Simulation summary

When the (11-24) surface plane of hexagonal TiPtAl (space group #194) is calculated with r2SCAN, the work function is 4.2 eV.

We ran r2SCAN on Sm3WO7 (space group C2221) (remark: 4f moments left out; the magnetic order is undecided) and found that its net magnetic moment μ is 0.1 μ_B/atom.

We ran r2SCAN on orthorhombic YNi4Al (space group #65) and found that its net magnetic moment μ is 0.0 μ_B/atom.

We ran r2SCAN on the (310) surface plane of tetragonal LiNi4O5 (space group #87) and found that its specific surface energy is 1.0 J m-2.

We ran r2SCAN on Zr3Ti2Si3 (space group P63/mcm) and found that its volume is 18 Å³ per atom.

We ran r²SCAN, with the LDA for the positron on TmNiSb (space group F-43m) (vacancy: Ni) and found that its positron bulk lifetime τb is 174 ps.

We ran r2SCAN on the (103) surface plane of tetragonal Ag2MgGeTe4 (space group #82) and found that its specific surface energy is 0.4 J m-2.

When the (001) surface of NbGa3 (space group I4/mmm) is calculated with r2SCAN, the specific surface energy is 1.5 J m-2.

When CaU2O6 (space group Immm) is calculated with r2SCAN, the density is 8.80 g cm⁻³, the formation energy with respect to competing phases is 12 meV per atom and the energy of cohesion is 6.90 eV/atom.

We ran the study of a defect in DD-RSH-CAM (with r²SCAN's lattice and size correction) on a Cl interstitial in cubic CuBC4N4 (space group #215) and found that its DD-RSH-CAM acceptor transition level of the defect relative to the valence band maximum is 5.48 eV and its depth of the deepest CTL from the closest band edge (DD-RSH-CAM functional) is 2.13 eV.

We ran r2SCAN on the (112) surface plane of tetragonal SrNi2Si2N (space group #139) (NSP calculation) and found that its specific surface energy is 1.4 J m-2.

When monoclinic Zr3CuGa3 (space group #12) is calculated with r2SCAN, the density is 7.19 g cm⁻³, the formation energy with respect to competing phases is 12 meV per atom, the energy of cohesion is 4.83 eV/atom and the Fermi-level density of states is 0.53 per eV per atom.

When orthorhombic ordered Mg0.2Zn0.8O (space group #36) is calculated with HSE06, the calculated smallest direct band-gap energy Eg,dir is 3.01 eV. Measurements on Mg0.2Zn0.8O (alloy, Fm-3m) find a smallest direct gap of 4.73 eV (film, abstract says band gap).

We ran r2SCAN on a neutral O vacancy in HoScO3 (space group Pnma) (remark: 4f moments left out) and found that its change in net magnetic moment per vacancy is 0.00 μ_B.

When Hf16N (space group P-3m1) (no spin) is calculated with r2SCAN, the density is 13.20 g cm⁻³, the energy of cohesion is 6.52 eV/atom and the Fermi-level density of states is 0.555 per eV per atom.

We ran LDA on an O interstitial in cubic V8C7 (space group #212) and found that its single-atom oxygen binding energy in the host is 2.76 eV, its effective volume of one added oxygen atom is 1.2 Å^3 and its change in total magnetic moment of the cell on adding one O atom is 0.00 μ_B.

When monoclinic AgBO2 (space group #9) is calculated with HSE06, the calculated smallest direct band-gap energy Eg,dir is 2.83 eV and the calculated Eg^SOC is 2.76 eV.

When cubic ZnCoFe4O8 (space group #216) is calculated with r2SCAN, the density is 5.31 g cm⁻³, the formation energy with respect to competing phases is 38 meV per atom and the energy of cohesion is 4.97 eV/atom.

We ran r2SCAN on TaWB (space group Cmcm) and found that its G-modulus is 194 GPa and its Young's modulus of elasticity is 481 GPa.

When tetragonal CuZn2AlO4 (space group #121) is calculated with HSE06, the calculated E_gap is 1.2 eV.

When orthorhombic In11VW12O48 (space group #65) is calculated with r²SCAN+U, the volume is 12 Å³ per atom.

We ran HSE06 on SrS3 (space group Aea2) and found that its calculated E_gap is 2.1 eV.

When interstitial Cu in CuHg2AlSe4 (space group I-4) is calculated with the study of a defect (r²SCAN, against HSE06's band edges), the defect formation energy for a midgap Fermi level, minimized over the allowed atomic chemical potentials is 0.56 eV and the midgap interstitial formation energy E_form relative to the elemental phase is 0.56 eV.

We ran r²SCAN+rVV10 on the (20-25) surface plane of rhombohedral La2MgAl3 (space group #166) and found that its specific surface energy is 1.3 J m-2.